Simulation summary

When GeSi2 (P-3m1) (+0.5% equibiaxial strain in (0001)) is calculated with r²SCANh, the calculated E_gap is 1.16 eV.
When InGaZnO4 (R3m) (at 10 GPa) is calculated with GW (G0W0@r²SCAN), the calculated E_gap is 3.48 eV. Experiment gives InGaZnO4 (R-3m) at ambient pressure a band gap of 3.27 eV (powder, optical gap).
We ran WC on Ta3Hf2N4 (P-3m1) and found that its calculated E_gap is 0.00 eV.
When Al2GaScN4 (Pmm2) is calculated with HSE06 hybrid DFT, the calculated E_gap is 3.80 eV.
When CaGe3S4 (Pm) is calculated with GW (G0W0@r²SCAN), the calculated E_gap is 1.06 eV.
When Ag2CuMg4 (R-3m) is calculated with HSE06 hybrid DFT, the calculated E_gap is 0.00 eV.
We ran HSE03 on Al4AgSi (R-3m) and found that its calculated E_gap is 0.00 eV.
When Mg2Sr4Sb3As (Cm) is calculated with DFT (PBEsol), the calculated E_gap is 0.85 eV.